Calculated properties

Pb3SSe2 (Immm, #71)
functional: DFT-HSE06
calculated smallest direct gap: 0.875 eV

Si
functional: HSE06@PBE
calculated smallest direct gap: 3.288 eV
expt.: smallest direct gap 3.4 eV (298 K, at Γ)

N2Na3O6P (Imm2, #44)
functional: optB86b-vdW
calculated smallest direct gap: 2.437 eV

ClK(0 0 1) surface, 9.3 Å thick film
functional: DFT-PBE
calculated smallest direct gap: 5.121 eV
expt.: bulk ClK (Fm-3m): band gap 8.7 eV

Sn2SSe (P21/m), sheet, 2 layers
functional: HSE03
calculated smallest direct gap: 1.344 eV

AsGa(1 1 0) surface, 10.2 Å thick film
functional: HSE06@PBE
calculated smallest direct gap: 1.697 eV
expt.: bulk AsGa (F-43m): band gap 1.42 eV (300 K, bulk)

Al2AsP(11-20) surface (R3m, #160), 7.9 Å thick film
functional: DFT-r2SCAN
calculated smallest direct gap: 1.900 eV

N2SiZn(11-20) surface (R3m, #160), 6.1 Å thick film
functional: HSE06@PBE
calculated smallest direct gap: 2.742 eV

MgO (Fm-3m), (110) surface, 7.4 Å film
functional: rev-vdW-DF2
calculated smallest direct gap: 1.642 eV
expt.: bulk MgO (magnesia, Fm-3m): band gap 7.8 eV

GeSi4Sn(0 1 0) surface (Imm2, #44), 18.0 Å film with H-terminated surfaces
functional: HSE06@PBE
calculated smallest direct gap: 0.952 eV

BaBiNa(10-10) surface (P-62m, #189), 7.4 Å thick film
functional: DFT-PBEsol
calculated smallest direct gap: 0.316 eV

AlInN4Sc2 (R-3m, #166)
functional: PBE0
calculated smallest direct gap: 4.133 eV

Ge3Si2Sn(0 1 0) surface (Imm2, #44), 12.1 Å film with H-terminated surfaces
functional: PBE0@PBE
calculated smallest direct gap: 1.889 eV

2H-CSi(10-10) surface, 8.0 Å film with H-terminated surfaces
functional: HSE06@PBE
calculated smallest direct gap: 4.183 eV
expt.: bulk CSi (3C, F-43m): smallest direct gap 6.0 eV (298 K)

AlAs2Ga, thin film exposing the (11-20) face, approx. thickness: 8 Å, orientation: {110} (parent cubic basis), substitution: Sb for outermost As
functional: HSE06@PBE
calculated smallest direct gap: 1.522 eV

CuS2Sb(1 0 0) surface (Pnma, #62), 6.0 Å thick film
functional: PBE+D3(BJ)
calculated smallest direct gap: 0.352 eV
expt.: bulk CuS2Sb (orthorhombic chalcostibite, Pnma): smallest direct gap 1.41 eV (powder, UV-VIS-NIR diffuse reflectance)

beta-NOTa(0 0 1) surface, 5.1 Å thick film
functional: HSE06@PBE
calculated smallest direct gap: 3.103 eV
expt.: bulk NOTa (P21/c): smallest direct gap 2.67 eV (powder, optical)

rhombohedral S2W, free-standing 2D crystal, 1L
functional: DFT (LDA)
calculated smallest direct gap: 1.912 eV
expt.: bulk S2W (3R, R3m): smallest direct gap 2.06 eV (77 K, A exciton transition energy, exciton binding not added)

CuPt-ordered AlInP2
functional: DFT-HSE06
calculated smallest direct gap: 2.260 eV
expt.: Al0.5In0.5P (alloy, F-43m): smallest direct gap 2.61 eV (film, 6e+17 carriers per cm³, p-type cladding layer in laser structure, photoreflectance)

TeZn
functional: DFT-PBEsol
calculated smallest direct gap: 1.278 eV
expt.: band gap 2.26 eV (cubic, 300 K)

MgZnO2 (P3m1)
functional: HSE06@PBE
calculated smallest direct gap: 3.471 eV
expt.: MgZnO2 (alloy, P63mc): band gap 4.5 eV (film)

SSe3W2 (Cm, #8), free-standing 2D crystal, 1L
functional: DFT-r2SCAN
calculated smallest direct gap: 1.731 eV

As3Ga2In(1 0 0) surface (Imm2, #44), 8.2 Å thick film
functional: DFT-PBEsol
calculated smallest direct gap: 1.097 eV

zinc-blende ZnSe (F-43m), (110) surface, 10.1 Å film
functional: HSE06@PBE
calculated smallest direct gap: 2.669 eV
expt.: bulk ZnSe (F-43m): band gap 2.71 eV (direct)